First-principles data

Within r2SCAN+D3(BJ), TiPt₂Se₄Te₂ in P-3m1 (+2% [11-20] uniaxial strain) is found to have a near-Fermi-level density of states (DOS, window half-width ≈ 0.2 eV) of 0.305 states/eV per atom, a degree of spin polarisation around EF of 65.34 %, a highest spin magnetic moment among all atomic sites of 0.293 Bohr magnetons, an E_strained − E_unstrained of 3.019 meV per atom and a uniaxial stress σ (positive in tension) of 2.079 GPa.
MoAs (molybdenum monoarsenide) in P-6m2 (uniaxially strained by -3% along [0001], zero transverse strain) was studied in GGA-PBEsol, where its near-Fermi-level density of states (DOS, window half-width ≈ 0.2 eV) equals 0.469 states/eV per atom, its mean Fermi velocity ⟨vF⟩ equals 5.311 10⁵ m/s, its direction-averaged ωp equals 5.064 eV, its intraband plasma energy for polarisation parallel to the basal plane equals 4.853 eV, its c-axis unscreened plasma energy equals 5.460 eV and its direction-averaged ρλ equals 11.77 10⁻¹⁶ Ω m².
ScRh₂Ni in P4/mmm was studied in r2SCAN+rVV10, where its near-Fermi-level density of states (DOS, window half-width ≈ 0.2 eV) equals 0.982 states/eV per atom and its mean Fermi velocity ⟨vF⟩ equals 3.635 10⁵ m/s.
Within AM05, Ti₃Ge in Pm-3m is found to have a near-Fermi-level density of states (DOS, window half-width ≈ 0.2 eV) of 1.240 states/eV per atom.
Mn₂N (dimanganese nitride) in P6₃/mmc ((0001) in-plane biaxial strain of +1.2%) was studied in DFT-LDA, where its near-Fermi-level density of states (DOS, window half-width ≈ 0.2 eV) equals 0.824 states/eV per atom.
Within r2SCAN+D3(BJ), TiSTe in P-6m2 (at 6 GPa) is found to have a near-Fermi-level density of states (DOS, window half-width ≈ 0.2 eV) of 0.697 states/eV per atom, a degree of spin polarisation around EF of 29.26 % and a highest spin magnetic moment among all atomic sites of 0.167 Bohr magnetons.
TiNbRh₄Al₂ in Pmm2 was studied in GGA-PBEsol (remark: doubtful: the average over energy may be far from the value at the Fermi level itself, and can even change the other way), where its near-Fermi-level density of states (DOS, window half-width ≈ 0.2 eV) equals 0.734 states/eV per atom.
Within rSCAN, Ta₂AuMg in P4/mmm (at the lattice parameters of Ta₂AuAl) is found to have a near-Fermi-level density of states (DOS, window half-width ≈ 0.2 eV) of 0.560 states/eV per atom and a mean Fermi velocity ⟨vF⟩ of 5.539 10⁵ m/s.
Within r2SCAN+D3(BJ)-ATM, Sc₃Cu₂Zn in P4/mmm (-1% [110] uniaxial strain) is found to have a near-Fermi-level density of states (DOS, window half-width ≈ 0.2 eV) of 0.622 states/eV per atom, an E_strained − E_unstrained of 0.626 meV per atom and a uniaxial stress σ (positive in tension) of -1.308 GPa.
Mo₃Al in Cmcm (at the lattice parameters of Ta₃Al) was studied in DFT-LDA (remark: doubtful: a control may not isolate what it is meant to, or may not be quite as described), where its near-Fermi-level density of states (DOS, window half-width ≈ 0.2 eV) equals 0.586 states/eV per atom.
Within DFT-LDA, V₂MoCr in F-43m ((001) in-plane biaxial strain of +1.5%) is found to have a near-Fermi-level density of states (DOS, window half-width ≈ 0.2 eV) of 0.834 states/eV per atom, a mean Fermi velocity ⟨vF⟩ of 5.121 10⁵ m/s, an E_strained − E_unstrained of 8.107 meV per atom and an average of the two in-plane principal stresses (tension taken as positive) of 6.671 GPa.
Within GGA-PBEsol, FeB in Cmcm (+2.4% biaxial strain in the (001) plane, other dimensions held) is found to have a near-Fermi-level density of states (DOS, window half-width ≈ 0.2 eV) of 0.794 states/eV per atom, a mean Fermi velocity ⟨vF⟩ of 2.742 10⁵ m/s, a degree of spin polarisation around EF of -44.32 %, a highest spin magnetic moment among all atomic sites of 1.401 Bohr magnetons, an E_strained − E_unstrained of 15.79 meV per atom and an average of the two in-plane principal stresses (tension taken as positive) of 12.62 GPa. Experimentally, unstrained FeB (Pnma) has an ordered moment of 1.1 μB (for Fe, 4 K, magnetisation).
LaHfIr₂ in P4/mmm was studied in GGA-PBEsol, where its near-Fermi-level density of states (DOS, window half-width ≈ 0.2 eV) equals 0.812 states/eV per atom, its mean Fermi velocity ⟨vF⟩ equals 3.411 10⁵ m/s, its Hill shear modulus equals 43.93 GPa, its VRH-averaged elastic modulus E equals 120.3 GPa, its elastic constant C11 equals 188.1 GPa and its elastic constant C12 equals 121.1 GPa.
In₄BiSb₂Se in I-42m ((100) in-plane biaxial strain of +2%) was studied in HSE06 hybrid DFT, where its near-Fermi-level density of states (DOS, window half-width ≈ 0.2 eV) equals 0.235 states/eV per atom, its E_strained − E_unstrained equals 3.756 meV per atom and its average of the two in-plane principal stresses (tension taken as positive) equals 0.837 GPa.
ZrPd₃ in Pm-3m (at the lattice parameters of TiPd₃) was studied in DFT-LDA, where its near-Fermi-level density of states (DOS, window half-width ≈ 0.2 eV) equals 0.299 states/eV per atom and its mean Fermi velocity ⟨vF⟩ equals 3.060 10⁵ m/s.
AlSb (aluminum antimonide) in P6₃/mmc ((0001) in-plane biaxial strain of +2%) was studied in WC, where its near-Fermi-level density of states (DOS, window half-width ≈ 0.2 eV) equals 0.373 states/eV per atom and its mean Fermi velocity ⟨vF⟩ equals 8.424 10⁵ m/s.